ordered CdS₀.₅Te₀.₂₅Se₀.₂₅ [P1] by DFT (r2SCAN) -> orientationally averaged effective hole mass (harmonic average) 0.294 mₑ, relative energy vs. the Pm ordering with 46% heteroatomic pairs 4.682 meV per atom
MoNbN₂Br₂ [P6̄m2] by optB88-vdW -> DOS within ~0.2 eV of E_F 0.846 states/eV per atom
MnPrGeO₅ [P1̄] by PBE+U -> atomic volume 12.9 Å³ per atom
CaNa₂NI [P4/mmm], under uniaxial strain of -1.5% in the [100] direction by DFT-PBE -> strain energy 0.751 meV per atom, applied uniaxial stress (σ > 0 for tension) -0.686 GPa
BeLu2P2S [P-6m2] by DFT-PBEsol -> CBM effective mass 0.55 mₑ
ordered InTe₀.₂₅Se₀.₆₂₅S₀.₁₂₅, two-dimensional crystal, ε_yy = +3%, other strain components zero, y in-plane and ⊥ shortest lattice vector by HSE06@PBE -> computed direct band gap 2.034 eV
ZnSnO₂ [R3m] by HSE06@PBE -> computed bandgap energy 1.37 eV
Ni₃PdSi₄ [Pm] by PET-OMat-S (machine-learned potential) -> frequency of the lowest Γ-point optical mode (negative values denote imaginary frequencies) 124.8 cm^-1
Ga3Al2InN3P3 [P31m], +1.5% biaxial strain in the (11-20) plane by DFT (LDA) -> atomic volume 15.9 Å³ per atom
γ-GaSe [R3m], +2.4% biaxial strain in the (0001) plane by r2SCAN+D3(BJ) -> unit cell dimension a 3.844 angstrom, cell parameter along the c axis 23.66 angstrom, density 4.893 g cm⁻³, average distance from each atom to its closest neighbor 2.458 angstrom, shortest bond length from Ga to its first coordination sphere 2.434 angstrom, longest Ga–neighbour distance in the first coordination sphere 2.483 angstrom; vs expt.: unstrained GaSe (3-layer polytype, R3m): a = 3.755, c = 23.92 Å; unstrained GaSe (phase not stated): density 5.03 g/cm³ (298 K)
Ag₃Sb [Pmm2] by DFT-PBEsol -> DOS within ~0.2 eV of E_F 0.278 states/eV per atom, avg. Fermi velocity v_F 9.293 10⁵ m/s
ordered Hf₀.₂₅Ti₀.₇₅O₂ [Cmmm] by DFT-PBEsol -> unit cell dimension a 6.553 angstrom, unit-cell parameter b 6.598 angstrom, cell parameter along the c axis 6.031 angstrom, density 5.732 g cm⁻³, average distance from each atom to its closest neighbor 1.959 angstrom
Ir₃CoHf₄Sb₄ [P4̄3m], uniaxially strained by +3% along [111], zero transverse strain by MACE-MPA-0 (machine-learned potential) -> strain energy 13.81 meV per atom, applied uniaxial stress (σ > 0 for tension) 7.071 GPa
SnMgLi₂ [Fm3̄m] by DFT-PBEsol -> formation energy from the elements -0.39 eV per atom
ordered Sn₀.₁₂₅Ge₀.₁₂₅Si₀.₇₅ [P4̄2m], under uniaxial strain of +2.25% in the [110] direction by DFT-PBE (remark: without LO-TO splitting) -> maximum zone-center phonon frequency (no LO-TO splitting) 456 cm^-1
AuGaO2 [P4/mmm] by r2SCAN+D3(BJ) (remark: doubtful: the average over energy may be far from the value at the Fermi level itself, and can even change the other way) -> DOS within ~0.2 eV of E_F 0.477 states/eV per atom
Ni₂PdPt [I4/mmm], using the CoPdNi₂ cell parameters by DFT-PBE -> magnetic moment per atom 0.49 μ_B/atom
BiMg₃ [Pm3̄m] by DFT (LDA) -> DOS within ~0.2 eV of E_F 0.362 states/eV per atom, elastic modulus C11 63.84 GPa, elastic modulus C12 39.73 GPa
KMgBiH6 [P3m1] by DFT-PBEsol -> shear modulus (VRH average) 6.30 GPa, polycrystalline Young's modulus (Hill) 15.78 GPa, elastic modulus C11 18.65 GPa, elastic modulus C12 5.62 GPa, elastic modulus C13 5.33 GPa
Sn (tin) [I4̄3d] by DFT (r2SCAN) -> computed bandgap energy 0.00 eV; vs expt.: Sn (α, Fd-3m): band gap 0.0 eV (300 K)
antifluorite magnesium plumbide, under uniaxial strain of -2% in the [110] direction by EAM (force field) -> frequency of the lowest Γ-point optical mode (negative values denote imaginary frequencies) 152.3 cm^-1
L11 NiCu [R-3m], -2% biaxial strain in the (0001) plane by DFT (LDA) -> avg. Fermi velocity v_F 3.831 10⁵ m/s, largest atomic spin magnetic moment 0.000 Bohr magnetons
In₃P₂As [P3m1] by DFT-PBE -> computed direct band gap 0.235 eV
NbRuP₂ [P3m1], under 6 GPa by DFT-PBE -> DOS within ~0.2 eV of E_F 0.855 states/eV per atom, avg. Fermi velocity v_F 3.469 10⁵ m/s